ordered Ge0.1Si0.9 [R3m, No. 160], (0001)-plane biaxial strain: +3% by GFN1-xTB (tight binding) -> directional harmonic mean hole mass ⟨1/m_h*⟩⁻¹ 0.323 m_e, strain energy per atom 20.30 meV/atom, mean in-plane stress (negative in compression) 4.540 GPa
copper manganese oxide (CuMnO2) [P-1, No. 2], +2.4% equibiaxial strain in (100), other strain components zero by vdW-DF-cx -> directional harmonic mean hole mass ⟨1/m_h*⟩⁻¹ 2.139 m_e, largest atomic spin magnetic moment 3.536 Bohr magnetons, strain energy per atom 12.87 meV/atom, mean in-plane stress (negative in compression) 7.326 GPa [experiment: unstrained CuMnO2 (triclinic, magnetically ordered, P-1): ordered moment 3.05 μB (powder, for Mn, earlier neutron diffraction)]
TiSiC2 [P3m1] by GGA-PBE -> directional harmonic mean hole mass ⟨1/m_h*⟩⁻¹ 0.686 m_e
ordered Sc0.5In0.5N [R3m, No. 160] by GGA-PBEsol -> directional harmonic mean hole mass ⟨1/m_h*⟩⁻¹ 0.940 m_e
Janus SnSSe [P3m1, No. 156], (0001)-plane biaxial strain: +1% by PBE+D3(BJ) -> directional harmonic mean hole mass ⟨1/m_h*⟩⁻¹ 0.642 m_e, strain energy per atom 1.882 meV/atom, mean in-plane stress (negative in compression) 1.226 GPa
Cd1 P2 S6 Zn1 [C2, No. 5], (001)-plane biaxial strain: +1% by PBE+D3(BJ) (remark: doubtful) -> directional harmonic mean hole mass ⟨1/m_h*⟩⁻¹ 0.864 m_e
magnesium tin titanium oxide (Mg2SnTiO6) [Pmm2, No. 25] by r²SCAN (remark: doubtful) -> directional harmonic mean hole mass ⟨1/m_h*⟩⁻¹ 1.903 m_e
PZT 50/50 [P4/mmm, No. 123] by GGA-PBE -> directional harmonic mean hole mass ⟨1/m_h*⟩⁻¹ 0.465 m_e
CdZn4S5 [P3m1], +2% biaxial strain in the (0001) plane by GGA-PBE -> directional harmonic mean hole mass ⟨1/m_h*⟩⁻¹ 0.655 m_e
tin zirconium titanium oxide (Sn2ZrTiO6) [I4mm, No. 107] by GGA-PBE -> directional harmonic mean hole mass ⟨1/m_h*⟩⁻¹ 0.483 m_e
Ba2LaNbO6 [C2/m], -1% biaxial strain in the (100) plane by GGA-PBE (remark: doubtful) -> directional harmonic mean hole mass ⟨1/m_h*⟩⁻¹ 2.117 m_e
Be4 Cd1 S1 Se4 [Imm2, No. 44] by GGA-PBE -> directional harmonic mean hole mass ⟨1/m_h*⟩⁻¹ 0.409 m_e
lithium tantalum nitride (LiTaN2) [R-3m, No. 166] by GGA-PBEsol -> directional harmonic mean hole mass ⟨1/m_h*⟩⁻¹ 0.349 m_e
wurtzite AlN [P63mc] by r2SCAN+D3(BJ) -> directional harmonic mean hole mass ⟨1/m_h*⟩⁻¹ 0.677 m_e
hafnium tin oxide (HfSn3O8) [R-3m, No. 166] by GGA-PBE -> directional harmonic mean hole mass ⟨1/m_h*⟩⁻¹ 1.469 m_e
magnesium zinc oxide (MgZn6O7) [Cm, No. 8], +1.5% equibiaxial strain in (001), other strain components zero by GGA-PBE -> directional harmonic mean hole mass ⟨1/m_h*⟩⁻¹ 0.494 m_e, strain energy per atom 4.415 meV/atom, mean in-plane stress (negative in compression) 3.983 GPa
Li2BiNbO6 [R-3], at 2 GPa by r²SCAN -> directional harmonic mean hole mass ⟨1/m_h*⟩⁻¹ 2.220 m_e
cubic BaSnO3 [Pm-3m], -1.5% uniaxial strain along [001], other dimensions held by revPBE (remark: doubtful) -> directional harmonic mean hole mass ⟨1/m_h*⟩⁻¹ 1.039 m_e
rubidium bismuth oxide (RbBiO2) [R-3m, No. 166] by GGA-PBEsol -> directional harmonic mean hole mass ⟨1/m_h*⟩⁻¹ 1.728 m_e, G_H 38.24 GPa, isotropic Young's modulus in the Voigt–Reuss–Hill (VRH) scheme 97.93 GPa, elastic constant C11 139.4 GPa, elastic constant C12 48.97 GPa
SiGe5N8 [Pm], +1.5% biaxial strain in the (010) plane, other dimensions held by r²SCAN (remark: doubtful) -> directional harmonic mean hole mass ⟨1/m_h*⟩⁻¹ 3.640 m_e, strain energy per atom 8.161 meV/atom
Ge1 N8 Si3 Sn2 [Pm, No. 6] by PW91 (remark: doubtful) -> directional harmonic mean hole mass ⟨1/m_h*⟩⁻¹ 1.608 m_e
potassium silver chromium oxide (K3AgCr2O8) [P-3m1, No. 164] by GGA-PBEsol (remark: doubtful) -> directional harmonic mean hole mass ⟨1/m_h*⟩⁻¹ 5.110 m_e
Ca3 O6 S1 [Cmcm, No. 63], under 2 GPa by rSCAN (remark: doubtful) -> directional harmonic mean hole mass ⟨1/m_h*⟩⁻¹ 1.553 m_e
MoWSSe3 [P3m1], +1.5% uniaxial strain along [0001] by GFN1-xTB (tight binding) (remark: doubtful: it relaxed to a cell whose proportions differ from the given one's by over 8%) -> directional harmonic mean hole mass ⟨1/m_h*⟩⁻¹ 0.812 m_e, strain energy per atom 0.996 meV/atom, uniaxial stress (+ tensile, − compressive) 1.083 GPa